DFT results

[DFT (PBEsol)] ordered Zr0.5Ti0.5O2 (P-4m2), external pressure of 4 GPa (remark: doubtful): mean electron mass = 0.97 m_e
[RPBE] HfSc3N4 (Pm-3m), uniaxially strained by -1.5% along [001]: volume = 11.6 Å³/atom
[DFT (PBE)] LiLaRu2O6 (P4/mmm), external pressure of 5 GPa: change in volume = -2.599 %
[DFT-LDA] ordered Ge2.5Si0.5N4 (R-3m): mean electron mass = 0.39 m_e
[HSE03] ordered CsCl0.8I0.2 (P4/mmm): theoretical smallest direct gap = 4.838 eV
[DFT-LDA] ordered In0.25Ga0.75Se (P3m1): hole mass (harmonic mean over directions) = 0.121 m_e
[DFT-LDA] Si3C (P-3m1), on the lattice of Ge3C: mean distance to the nearest neighbour = 2.126 Å, mean distance from the Si site to its first shell of neighbours = 2.309 Å
[PET-OMat-S (machine-learned potential)] ZrSi4C5 (R3m) (remark: without LO-TO splitting): top optical phonon = 878 cm-1
[MACE-MPA-0 (machine-learned potential)] δ′-niobium mononitride, biaxially strained by -0.8% in the (0001) plane: volume = 10.8 Å³/atom; vs lab value: unstrained NbN (P63/mmc): volume = 10.55 Å³/atom (diffraction)
[DFT (PBEsol)] BaNi2P2 (I4/mmm), +2% equibiaxial strain in (001), other strain components zero: density of states within about 0.2 eV of the Fermi level = 0.726 states/eV per atom, energy relative to the unstrained cell = 8.060 meV/atom, mean in-plane stress, positive in tension = 3.537 GPa
[SevenNet-0 (machine-learned potential)] ordered Si0.5Ge0.5 (P6_3/mmc) (remark: doubtful: it relaxed to a cell whose proportions differ from the given one's by over 8%): shear modulus (Hill average) = 26.15 GPa, Young's modulus (Hill average) = 71.46 GPa, energy relative to the P3m1 structure = 287.2 meV/atom
[DFT (PBE)] cotunnite (lead dichloride) (Pnma), biaxially strained by +0.75% in the (010) plane (remark: doubtful): mean electron mass = 0.92 m_e
[EAM (force field)] FeCoPd2 (Fm-3m): lowest optical phonon at the zone centre (negative if imaginary) = 163.5 cm⁻¹
[SevenNet-l3i5 (machine-learned potential)] wurtzite mercuric telluride (P6_3mc), biaxially strained by -1.2% in the (11-20) plane: volume = 36.6 Å³/atom; vs lab value: unstrained HgTe (F-43m): volume = 34.01 Å³/atom (diffraction)
[PBE+D3] 3C-gallium(III) phosphide, uniaxially strained by +1% along [110]: lowest optical phonon at the zone centre (negative if imaginary) = 346.6 cm⁻¹
[mBJ] Ge3N4 (germanium(IV) nitride) (I-43d): theoretical smallest direct gap = 3.350 eV
[DFT (PBE)] full-Heusler MnPd2Ge: volume = 15.0 Å³/atom
[optB88-vdW] HfSiTe (hafnium silicon telluride), free-standing 2D crystal, ε_biax = +1% in plane: theoretical band gap = 0.00 eV
[MACE-MPA-0 (machine-learned potential)] TlSe-type KInS2 (remark: without LO-TO splitting): top optical phonon = 322 cm-1
[DFT (PBEsol)] PbZrO3 (Amm2): lowest optical phonon at the zone centre (negative if imaginary) = -69.70 cm⁻¹
[GLLB-SC] GaAl5P6 (Cm), biaxially strained by +2% in the (100) plane: theoretical band gap = 2.43 eV
[r²SCAN+D4] LiHF2 (lithium hydrogen difluoride) (R-3m): energy of formation = -2.49 eV/atom; vs lab value: formation enthalpy = -942.5 kJ/mol (298.15 K, National Bureau of Standards evaluation of thermochemical data)
[CHGNet 0.3.0 (machine-learned potential)] HfVO4 (I-4m2): lowest optical phonon at the zone centre (negative if imaginary) = -163.8 cm⁻¹
[SevenNet-l3i5 (machine-learned potential)] BaAl2SnO6 (R32), external pressure of 4 GPa: volume = 11.1 Å³/atom
[DFT (PBE)] Sr3CaSe4 (Cmmm), -2.4% biaxial strain in the (001) plane: energy relative to the unstrained cell = 10.55 meV/atom, mean in-plane stress, positive in tension = -2.280 GPa
[DFT (PBEsol)] low kalsilite (KAlSiO4), +2% equibiaxial strain in (0001), other strain components zero (remark: without LO-TO splitting): top optical phonon = 1091 cm-1
[r2SCAN meta-GGA] AlCu (Pm-3m): volume = 12.9 Å³/atom; vs lab value: AlCu (C2/m): volume = 14.03 Å³/atom (diffraction)
[HSE03] Mo3TlTe3 (P6_3/m): theoretical band gap = 0.00 eV
[DFT (PBEsol)] Sc2TaVO8 (I-4), biaxially strained by +1.5% in the (001) plane (remark: doubtful): mean electron mass = 3.40 m_e
[optB88-vdW] ZrS2 (zirconium(IV) sulfide) (P6_3mc): volume = 22.9 Å³/atom
[DFT-LDA] ordered Sn0.5Ge1.5SiN4 (Pm): shortest distance from Si to its first shell of neighbours = 1.732 Å, longest distance from Si to its first shell of neighbours = 1.813 Å
[DFT (PBEsol)] Zn3S2Se (P3m1): lowest optical phonon at the zone centre (negative if imaginary) = 32.04 cm⁻¹, mean electronic relative permittivity = 6.412, long-wavelength refractive index (mean over directions) = 2.532